How well do first-principles methods describe CuAs7PS7Br (P21/c)?

Volume. Calculations give 25.92 Å³/atom with r²SCAN+rVV10. In the lab it is 25.70 Å³/atom (123 K, diffraction).